Compound; Symmetry; Case; experimental value; Functional; Remark; Result
MgIrSrBa; R3m; (0001) plane strained biaxially by +2.4%, remaining dimensions unchanged; -; OFR2; -; density of states within about 0.2 eV of the Fermi level 0.743 states/eV per atom
SnNaPO₅; C2/c; -; -; DFT (PBEsol); doubtful; hole mass (harmonic mean over directions) 3.319 m_e
Tl₂CaI₄; C2/m; -; -; r2SCAN meta-GGA; -; theoretical band gap 3.43 eV
BaCaMg4Bi4; Cmmm; -; -; HSE06 hybrid DFT; -; theoretical band gap 0.16 eV
Cu₃CaSiGe₃O₁₂; R3̄; -; -; HSE06 hybrid DFT; -; volume 9.1 Å³ per atom
ordered Sr₀.₅Ca₁.₅RhAgN; Fmmm; -; -; DFT (PBEsol); -; volume 19.4 Å³ per atom
C₆H₈O₄; P1; 4 GPa; -; r²SCAN+D3(BJ); doubtful; hole mass (harmonic mean over directions) 4.289 m_e
Nb₂HfN; Cmc2₁; -; -; DFT (PBEsol); -; volume 15.2 Å³ per atom
AuTa₄C₂Sb; P6̄m2; -; -; DFT (PBEsol); -; density of states within about 0.2 eV of the Fermi level 0.286 states/eV per atom
GaBi₂SbTe₆; Pm; constrained to the Bi₂InSbTe₆ lattice; -; r²SCAN+rVV10; -; "mean distance to the nearest neighbour 2.850 Å; mean distance from the Ga site to its 6 nearest neighbours 3.085 Å"
MoW₅Nb; Fmm2; ε_biax = -2% in the (010) plane; -; HSE03; -; density of states within about 0.2 eV of the Fermi level 0.346 states/eV per atom
beta-cristobalite SiO₂; Fd3̄m; ε_[111] = +3%, uniaxial; unstrained SiO2 (Fd-3m): volume = 15.04 Å³/atom (diffraction); non-SCC DFTB (tight binding); -; volume 16.4 Å³ per atom
AgYBa₂O₄; P4/mmm; 10 GPa; -; DFT (PBEsol); -; volume 17.9 Å³ per atom
Xe; Im3̄m; -; Xe (solid, Fm-3m): refractive index = 1.443 (at 546.1 nm, solid at the triple point); DFT-LDA; -; "onset of strong absorption (10 per μm) 6.719 eV; reflectance at 589 nm 7.491 %; refractive index at 589 nm 1.754; extinction coefficient at 589 nm 0.000; refractive index at 193 nm 2.255; extinction coefficient at 193 nm 0.115"
TaAlO₄; P1; -; -; DFT (PBEsol); -; hole mass (harmonic mean over directions) 2.829 m_e
Nb₂CuO₆; C2/m; -; -; PET-OMat-S (machine-learned potential); not the ground state; lowest optical phonon at the zone centre (negative if imaginary) -126.2 cm⁻¹
Al₄Cu₂NiRh; Imm2; -; -; r2SCAN meta-GGA; -; density of states within about 0.4 eV of the Fermi level 0.303 states/eV per atom
LuLiTe₂; R3̄m; -; -; WC; -; mean electron effective mass 0.37 electron masses
C₁₀H₈N₂; P2₁/c; -; -; HSE06+D3; -; theoretical smallest direct gap 4.225 eV
In₅C₃N; P6₃mc; -; -; r2SCAN meta-GGA; -; volume 16.8 Å³ per atom
C₁₀H₈BrAs₃O₂; P2₁/m; -; -; DFT-LDA; doubtful: it includes the strain energy of another functional's geometry; formation energy 0.08 eV per atom
NiPtFe₃Mn; Pmm2; 2.5 GPa; -; SOGGA; doubtful; net magnetic moment 0.94 μB per atom
ordered Ba₀.₅Sr₀.₅Co₂C₂; I422; -; -; r²SCAN+rVV10; -; formation energy 0.19 eV per atom
Ta6GaSi; P-6m2; -; -; WC; -; density of states within about 0.2 eV of the Fermi level 1.260 states/eV per atom
Sr2Pd3CuBi4; P-4m2; -1.6% uniaxial strain along [100]; -; DFT (PBEsol); -; volume 24.7 Å³ per atom
SnSTe; Pm; Pm order with 43% unlike pairs; -; r²SCAN+rVV10; -; volume 27.9 Å³ per atom
Pd4Pt3; Imm2; -; -; DFT (PBEsol); -; density of states within about 0.2 eV of the Fermi level 1.937 states/eV per atom
B2 PtTi; Pm-3m; at 16 GPa; PtTi (Pm-3m) at ambient pressure: volume = 16.26 Å³/atom (diffraction); EAM (force field); -; volume 15.3 Å³ per atom
AuKS₂O₈; P1̄; -; -; MACE-MPA-0 (machine-learned potential); -; lowest optical phonon at the zone centre (negative if imaginary) 54.21 cm⁻¹
IrLaSbO₆; P3̄1m; -; -; MACE-MPA-0 (machine-learned potential); -; "shear modulus (Hill average) 42.86 GPa; Young's modulus (Hill average) 114.7 GPa; highest zone-centre vibration of the computed cell 613.0 cm⁻¹; energy relative to the P312 order 23.01 meV/atom; Poisson's ratio (Hill average) 0.338; longitudinal speed of sound in a polycrystal 4.980 km/s"
Mo2NiPt; Pmm2; at 4 GPa; -; EAM (force field); -; volume 14.4 Å³ per atom
CdLi₂SiTe₄; I4̄2m; -; -; DFT (PBEsol); doubtful; hole mass (harmonic mean over directions) 0.369 m_e